Computed values

In4Zn2La3 (space group C2/m, No. 12) was studied in PBEsol, where its N(E) within ~0.2 eV of EF equals 0.711 states/eV per atom.

Within r²SCAN, Bi2Fe (space group I4/mcm, No. 140) (AFM ↑↓↑↓) (remark: doubtful) is found to have a total energy with respect to the ferromagnetically initialised state of 171.6 meV per Fe atom.

Within PBEsol+DMFT, Rh3Mn2As (space group P-3m1, No. 164) (same cell size and shape as Mn2Rh3Sb) is found to have a max. long-lived d moment (PM state) of 3.995 Bohr magnetons and a maximum instantaneous local moment of a d shell of 4.086 Bohr magnetons.

In the lab, Ta (P-421m) shows a volume of 18.44 Å³/atom (295 K, diffraction). hcp tantalum was studied in SevenNet-0 (machine-learned potential), where its V/N equals 18.8 A^3/atom.

Within TASK, ZnHg2SeTe2 (space group P3m1, No. 156) (at a pressure of 6 GPa) is found to have a calculated band-gap energy of 0.30 eV.

AlAuPdHf (space group F-43m, No. 216) was studied in r²SCAN, where its K0 equals 164 GPa.

Within B3LYP+SOC, SnTiPb2O6 (space group Pmm2, No. 25) is found to have a calculated minimum direct band gap of 3.716 eV.

MoNbN2 (space group P-6m2, No. 187) was studied in PET-OMat-S (machine-learned potential), where its formation energy per atom equals -0.76 eV atom⁻¹.

Within PBEsol, Ge5Si4C (space group Imm2, No. 44) ((001)-plane biaxial strain: -3%) is found to have a N(E) within ~0.2 eV of EF of 0.129 states/eV per atom, an E_strain of 18.39 meV per atom and a mean in-plane stress (negative in compression) of -5.261 GPa.

Within PET-OMat-S (machine-learned potential), SrLa2Ag3Au3 (space group P-62m) is found to have a V/N of 25.4 A^3/atom.

AgCuC4N6 (space group Amm2, No. 38) was studied in HSE06, where its calculated band-gap energy equals 3.73 eV.

Within PBEsol, Al2ScLaO6 (space group Imm2, No. 44) ((001)-plane biaxial strain: +1.6%) is found to have an electron effective mass of 1.58 m₀.